Ag2PbGeO4 (Ama2) / PBEsol / formation energy -0.91 eV/atom
ScGaN2 (P-3m1) / LDA / formation energy -1.56 eV/atom
Sr2TiSnO6 (P4/mmm) / MS2 (remark: doubtful: it includes the strain energy of another functional's geometry) / formation energy -2.90 eV/atom
rhombohedral KNbO3 (R3m), started as R3m / vdW-DF-C09 (remark: doubtful: it includes the strain energy of another functional's geometry) / formation energy -2.85 eV/atom [observed: KNbO3 (orthorhombic perovskite, Amm2): formation enthalpy = -1336 kJ/mol, or -2.769 eV/atom (powder, 298 K, oxide melt solution calorimetry with thermochemical cycle)]
WMoTe4, sheet / PBE / formation energy -0.19 eV/atom
GdMn4In4Al4 (I4/mmm) / PBE+U / formation energy -0.12 eV/atom
SiPdGe (P4/nmm) / PBE / formation energy 0.05 eV/atom
RuCu9Al2 (P-3m1) / r²SCAN+rVV10 (remark: doubtful: it includes the strain energy of another functional's geometry) / formation energy -0.01 eV/atom
Sr2ZrSnO6 (I4/m) / RPBE (remark: doubtful: it includes the strain energy of another functional's geometry) / formation energy -2.67 eV/atom
Ag2AlGaTe4 (I-4) / PBEsol / formation energy -0.26 eV/atom
Y2BiP3 (P-6m2) / RPBE (remark: doubtful: it includes the strain energy of another functional's geometry) / formation energy -0.80 eV/atom
CoNiSSe (P-6m2) / PBE / formation energy -0.21 eV/atom
Mg4ZnO5 (R-3m) / SevenNet-0 (machine-learned potential) / formation energy -2.45 eV/atom
Ti7Cu3Al4 (P4mm) / PBEsol (remark: doubtful: it includes the strain energy of another functional's geometry) / formation energy -0.27 eV/atom
CaRhO2S (P4/mmm) / PBE / formation energy -1.08 eV/atom
Ru4GeSi3 (P2_1) / PBE / formation energy -0.53 eV/atom